Simulation summary

cubic CdTe, +2.4% biaxial strain parallel to (001) | MACE-MPA-0 (machine-learned potential) | energy relative to the unstrained cell 3.940 meV/atom | mean in-plane stress, positive in tension 0.715 GPa
BN (space group P-6m2), +3% biaxial strain in the (0001) plane, other dimensions held | PBE0@PBE | calculated band gap 6.19 eV [experiment: unstrained BN (P-6m2): optical gap = 6.04 eV (deep-UV cryogenic micro-photoluminescence of the exciton)]
Co2ZrSi2 (space group I4/mmm), at 15 GPa | PET-OMAD-S (machine-learned potential) | bulk modulus 249 GPa
Nb2CP (space group P63/mmc) | SevenNet-l3i5 (machine-learned potential) | volume 13.8 Å³/atom
WMo2Ru (space group Fm-3m) | PBE | bulk modulus 271 GPa
Ga3P2As (space group I-4m2) | PBEsol | electron effective mass 0.09 m_e
Zn2CdTe3 (space group I-4m2) | PET-OMat-S (machine-learned potential) | mean lattice thermal conductivity at 300 K 6.049 W/(m K) | lattice thermal conductivity across the c axis at 300 K 6.667 W/(m K) | mean lattice thermal conductivity at 300 K with a single isotope of each element 6.192 W/(m K)
AgCo2Ta (space group P4/mmm) | LDA | volume 12.8 Å³/atom